At the r²SCAN+SOC level, As3Ga3In2Sb2 (R3m, #160) shows a mean atomic volume of 27.5 Å³/atom. According to GGA-PBEsol, AuInPd2 (P4/mmm, #123) has a mean atomic volume of 16.2 Å³/atom. In experiments on unstrained AgAlO2 (P63/mmc), the volume is 11.09 Å³/atom (diffraction). According to GGA-PBEsol, AgAlO2 (P63/mmc) (-1.5% biaxial strain in the (11-20) plane) has a mean atomic volume of 10.7 Å³/atom. According to vdW-DF2, CsAgSi2 (P42/mmc) has a mean atomic volume of 51.7 Å³/atom. According to HSE, B2Cu2STe3 (C2, #5) has a mean atomic volume of 19.6 Å³/atom. Measurements on unstrained YSi2 (P6/mmm) find a volume of 17.53 Å³/atom (diffraction). According to DFT-LDA, YSi2 (P6/mmm) (-0.8% uniaxial strain along [0001]) has a mean atomic volume of 18.0 Å³/atom. As measured, LiBSiO4 (I-4) has a volume of 9.29 Å³/atom (diffraction). At the GGA-PBEsol level, LiBSiO4 (I-4) shows a mean atomic volume of 9.5 Å³/atom. Experimentally, AgTi (P4/mmm) has a volume of 17.17 Å³/atom (diffraction). According to HSE, AgTi (Pmma, #51) has a mean atomic volume of 17.4 Å³/atom. At the GGA-PBEsol level, N6Sr (Fddd, #70) (under 5 GPa pressure) shows a mean atomic volume of 13.2 Å³/atom. According to AM05, Cu2Nb (Immm, #71) has a mean atomic volume of 13.5 Å³/atom. According to r²SCAN+rVV10, cubic F6MnZr (-0.5% biaxial strain parallel to (001)) has a mean atomic volume of 17.2 Å³/atom. At the GGA-PBEsol level, AlLuO6Y2 (R-3, #148) shows a mean atomic volume of 12.0 Å³/atom. According to HSE, AlAs2Ga5Sb4 (P3m1, #156) has a mean atomic volume of 27.4 Å³/atom. According to rev-vdW-DF2, S2Zr (P6_3mc, #186) has a mean atomic volume of 22.8 Å³/atom. At the HSE level, AgLiO6Ta2 (R3, #146) shows a mean atomic volume of 11.6 Å³/atom. At the GGA-PBEsol level, B3InSb4 (R3m, #160) (under 10 GPa pressure) shows a mean atomic volume of 18.9 Å³/atom. At the rVV10 level, HfIn3N4 (Pm-3m, #221) shows a mean atomic volume of 13.4 Å³/atom. At the r²SCAN level, Cu2HgLaSi (I4mm, #107) shows a mean atomic volume of 19.2 Å³/atom. According to HISS, Nb4ScTa3 (P4/mmm, #123) has a mean atomic volume of 18.5 Å³/atom. According to GFN1-xTB (tight binding), Ga2AlP3 (P3m1) (+1% biaxial strain in the (0001) plane) has a mean atomic volume of 22.4 Å³/atom. In the lab, unstrained GaN (P63mc) shows a volume of 11.52 Å³/atom (diffraction). According to r²SCAN, zinc-blende GaN (uniaxial strain ∥ [111]: +0.75%) has a mean atomic volume of 11.5 Å³/atom. At the DFT-LDA level, CsNa4Rb3Se2Te2 (I4mm, #107) shows a mean atomic volume of 32.2 Å³/atom. At the HISS level, Au3HfPdSc (Imm2, #44) shows a mean atomic volume of 17.9 Å³/atom. At the r²SCAN level, AuPd2 (Immm, #71) shows a mean atomic volume of 15.8 Å³/atom. According to HSE, Bi2InS4Tl (R-3m, #166) (superlattice period 2 + 2) has a mean atomic volume of 26.9 Å³/atom. At the GGA-PBEsol level, H2KPdRb (I4mm, #107) shows a mean atomic volume of 21.4 Å³/atom. According to GGA-PBEsol, Ag2CoPt3Sc2 (Fmmm, #69) has a mean atomic volume of 15.4 Å³/atom. According to PET-OMAD-S+D3(BJ) (machine-learned potential), HRhS2 (Pmn2_1, #31) (-2% biaxial strain parallel to (010)) has a mean atomic volume of 14.3 Å³/atom. Measurements on unstrained Co3Ti (Pm-3m) find a volume of 11.80 Å³/atom (diffraction). According to MS-B86bl, L12 Co3Ti (-1.2% biaxial strain parallel to (110)) (remark: doubtful) has a mean atomic volume of 11.4 Å³/atom. According to GGA-PBEsol, As2EuSb2Sr (Pm, #6) has a mean atomic volume of 26.4 Å³/atom. At the HSE level, CsCl-type AlCo (+3% biaxial strain parallel to (111)) shows a mean atomic volume of 11.6 Å³/atom. According to vdW-DF2, GeMoSi3V (Cm, #8) (+4.5% biaxial strain parallel to (100)) has a mean atomic volume of 15.8 Å³/atom.